Calculated properties

At the PBEsol level, ordered In0.5Al0.5P (space group P3m1, #156) (at the lattice parameters of InAlAs2) shows a second-order elastic constant C33 of 110.1 GPa, a second-order elastic constant C44 of 30.55 GPa, a ν_H of 0.186, an isotropic aggregate V_P of 5.272 km s⁻¹, a transverse wave speed c_T in a polycrystalline solid of 3.273 km s⁻¹ and a Debye characteristic temperature from elastic data of 365.3 K.

According to PBE, cubic Laves phase LuCo2 (space group Fd-3m) has a cell volume per atom of 14.8 Å^3/atom. Experiment gives it a volume of 15.06 Å³/atom (diffraction).

At the PBEsol level, Ti3Mo2Cu5 (space group P3m1, #156) (at 5 GPa) shows a cell volume per atom of 13.4 Å^3/atom.

According to PBE, Pr2Co12P7 (space group P-6) has a unit-cell parameter a of 9.099 Å and a lattice constant c of 3.638 Å.

At the PET-OMat-S (machine-learned potential) level, La2Co2AlAs (space group P4mm) (remark: without LO-TO splitting) shows an ω_max(Γ) of 311 1/cm.

According to PBE, hexagonal Ag2O (space group P-3m1, #164) (-2% strain applied along the [11-20] axis) has an average transverse strain of 0.725 %.

At the PET-MAD-S 1.6 (machine-learned potential) level, Ba3SnNb2O9 (space group P-3m1, #164) (shear strain of +1.5% between the [11-20] and [1-100] directions) shows a strain energy per atom of 0.653 meV atom⁻¹ and a τ of 0.902 GPa.

At the PBE+D3(BJ) level, ordered W0.25Mo0.75S2 (space group Pmm2, #25) (biaxial ε_∥ = +1.6%, (001) plane) shows a unit-cell parameter a of 3.200 Å, a length of lattice vector b of 12.28 Å, a lattice constant c of 5.433 Å, a D_calc of 5.665 g/cm³, an avg. NN distance r_NN of 2.397 Å and a minimum first-shell distance around Mo of 2.396 Å.

According to PBE, LaYGa2O6 (space group P-3m1) has a bulk modulus B_0 of 146 GPa.

At the AM05 level, V9Zr (space group P-6m2, #187) shows a N(E) within ~0.2 eV of E_F of 1.814 states/eV per atom.

At the PBE+U level, LiZnVO4 (space group P4122) shows a largest single-site spin moment (m_max) of 0.000 μ_B.

At the PET-OMat-S (machine-learned potential) level, CoFe (space group Cmmm, #65) (+3% strain applied along the [100] axis) shows a cell volume per atom of 11.5 Å^3/atom. Measurements on unstrained CoFe (Pm-3m) find a volume of 11.66 Å³/atom (diffraction).

According to PBE, Ti2N2O (space group Cmc21, #36) (+0.5% strain applied along the [100] axis) has a calculated smallest direct gap of 2.207 eV.

At the PET-OMAD-S (machine-learned potential) level, Ti2VCN2 (space group Imm2, #44) shows a bulk modulus B_0 of 272 GPa.

According to r²SCAN, TaWO4 (space group Pmn21, #31) has a N(E) within ~0.4 eV of E_F of 0.352 states/eV per atom.

At the LDA level, ordered Ge0.1Si0.9 (space group R3m, #160) (biaxial ε_∥ = -1.5%, (0001) plane) shows a strain energy per atom of 6.428 meV atom⁻¹ and a mean in-plane stress σ_∥ (positive = tensile) of -3.458 GPa.